Calculated properties

RS-DDH predicts that a neutral missing hafnium atom (v$_\text{Hf}$) in SnZr$_{2}$HfSe$_{8}$ [P-3m1] (48-atom supercell) (remark: doubtful: the cell, or its vacuum, may be too small for this result) has a calculated width of the largest electronic gap close to E$_{F}$ of 0.696 eV and a calculated E$_{LUMO}$ − E$_{HOMO}$ of 0.696 eV.
DFT (PBEsol) gives Sc substituting for Nb in NbO [Pm-3m] (1 in 12) a DOS near E$_{F}$ (about ±0.4 eV) of 0.339 states/eV per atom.
r2SCAN meta-GGA predicts that Sc6CoAg2 [Amm2] has a DOS near E$_{F}$ (about ±0.4 eV) of 1.324 states/eV per atom.
r2SCAN meta-GGA predicts that a neutral Ru-on-Yb antisite in YbRu2P2 [I4/mmm] (25-atom cell, from the pure elements) (remark: doubtful) has an E$_{f}$ of 4.07 eV.
SG4 predicts that Sn$_{3}$Cu$_{2}$Au [P6$_{3}$/mmc] has a DOS near E$_{F}$ (about ±0.4 eV) of 0.321 states/eV per atom.
PBEsol+D3(BJ)-ATM+SOC predicts that the (100) surface of UMoC2 [Pnma] (11.2 Å film) has a workfunction of 3.78 eV.
r2SCAN+SOC predicts that a neutral B interstitial in LaYSbO2 [I4mm] (25-atom cell, from the pure elements) (remark: doubtful: it includes the strain energy of another functional's geometry) has an E$_{f}$ of 1.57 eV.
DFT-LDA gives CuIr [Fddd] a calculated electronic band gap of 0.00 eV.
BEEF-vdW gives platinum substituting for cobalt (Pt$_\text{Co}$) (12-fold site) in Co$_{21}$B$_{6}$Sn$_{2}$ [Fm-3m] (1/21 substitution) a DOS near E$_{F}$ (about ±0.4 eV) of 1.108 states/eV per atom, a near-E$_{F}$ spin polarization of -39.26 %, a net spin magnetic moment per cell of 17.98 Bohr magnetons and a highest spin moment of any atom of 1.180 Bohr magnetons.
HSE06 hybrid DFT gives the (1 0 0) facet of Al$_{2}$In$_{3}$P$_{5}$ [C2] (film 4.5 angstroms in thickness) a calculated electronic band gap of 1.66 eV. In experiments on Al2In3P5 (alloy, P63mc), the band gap is 2.23 eV (nanostructure, 300 K, photoluminescence).
r2SCAN meta-GGA gives the (1 1 0) facet of LiMgPdSn-type CoFeCrGe (film 4.0 angstroms in thickness) a net magnetic moment μ of 1.29 μB/atom.
DFT-LDA predicts that Al$_{8}$PtNiCo$_{4}$Ru$_{2}$ [I4/mmm] has an atomic volume of 11.9 Å³ per atom.
DFT (PBEsol) gives the (0001) facet of α-Ga$_{2}$O$_{3}$ (film 4.5 angstroms in thickness) an electron affinity χ of 3.81 eV. When Ga2O3 (C2/m) is measured, the electron affinity is 4 eV.
PET-MAD-S 1.6 (machine-learned potential) predicts that a neutral Nb-on-Ti antisite in Ti3Nb3Ge2Si [P31m] (27-atom cell, from the pure elements) has an E$_{f}$ of 0.51 eV.
PET-OMAD-S (machine-learned potential) gives the (1 1 0) facet of CoTa [Cmcm] (film 8.5 angstroms in thickness) a γ$_{surf}$ of 2.65 J m⁻².
DFT (PBEsol) predicts that a neutral missing aluminum atom (v$_\text{Al}$) (9-fold site) in Al$_{9}$Ru$_{2}$Y$_{3}$ [Immm] (42-atom supercell) has a DOS near E$_{F}$ (about ±0.4 eV) of 0.476 states/eV per atom.